Computed values

CuCrO5P (space group C2/c) was studied in r2SCAN+U, where its maximum local moment m_max equals 2.43 Bohr magnetons, its Js equals 0.28 T and its energy advantage of parallel spin alignment over the best alternative arrangement equals -34 meV per magnetic atom. wurtzite-stannite MnCu2GeS4 was studied in r2SCAN, where its maximum local moment m_max equals 4.16 Bohr magnetons, its Js equals 0.00 T and its energy advantage of parallel spin alignment over the best alternative arrangement equals -7 meV per magnetic atom. Experimentally, it has an ordered moment of 4.3 μB (for Mn, neutron diffraction). Cu4NiO5 (space group Pmmn) was studied in r2SCAN, where its maximum local moment m_max equals 1.57 Bohr magnetons, its Js equals 0.00 T and its energy advantage of parallel spin alignment over the best alternative arrangement equals -94 meV per magnetic atom. Within r2SCAN, Co3SrO5 (space group Cmcm) is found to have a maximum local moment m_max of 2.35 Bohr magnetons, a Js of 0.00 T and an energy advantage of parallel spin alignment over the best alternative arrangement of -19 meV per magnetic atom. Within r2SCAN+U, Fe8Si3O16 (space group Pm) is found to have a maximum local moment m_max of 3.94 Bohr magnetons, a Js of 1.09 T and an energy advantage of parallel spin alignment over the best alternative arrangement of -84 meV per magnetic atom. NbV2In (space group Fm-3m) was studied in r2SCAN, where its maximum local moment m_max equals 2.30 Bohr magnetons, its Js equals 0.00 T and its energy advantage of parallel spin alignment over the best alternative arrangement equals -447 meV per magnetic atom. Within r2SCAN, Ni16Sc6Si7 G-phase (remark: the magnetic order is undecided) is found to have a maximum local moment m_max of 0.04 Bohr magnetons, a Js of 0.03 T, a magnitude of the spin polarization at the Fermi level of 3 % and an energy advantage of parallel spin alignment over the best alternative arrangement of 3 meV per magnetic atom. NaMnF3 (space group Pna21) was studied in r2SCAN+U, where its maximum local moment m_max equals 4.25 Bohr magnetons, its Js equals 0.00 T and its energy advantage of parallel spin alignment over the best alternative arrangement equals -22 meV per magnetic atom. Within r2SCAN+U, MoTcF7 (space group Cmmm) is found to have a maximum local moment m_max of 1.55 Bohr magnetons, a Js of 0.00 T and an energy advantage of parallel spin alignment over the best alternative arrangement of -94 meV per magnetic atom. PtVSi (space group Pnma) was studied in r2SCAN, where its maximum local moment m_max equals 1.94 Bohr magnetons, its Js equals 0.00 T and its energy advantage of parallel spin alignment over the best alternative arrangement equals -196.5 meV per magnetic atom. BiMnAs2 (space group Fd-3m) was studied in r2SCAN, where its maximum local moment m_max equals 4.04 Bohr magnetons, its Js equals 0.53 T, its magnitude of the spin polarization at the Fermi level equals 66 % and its energy advantage of parallel spin alignment over the best alternative arrangement equals 79 meV per magnetic atom. Within r2SCAN+U, LaMnSbO6 (space group P312) is found to have a maximum local moment m_max of 2.63 Bohr magnetons, a Js of 0.00 T and an energy advantage of parallel spin alignment over the best alternative arrangement of -2 meV per magnetic atom.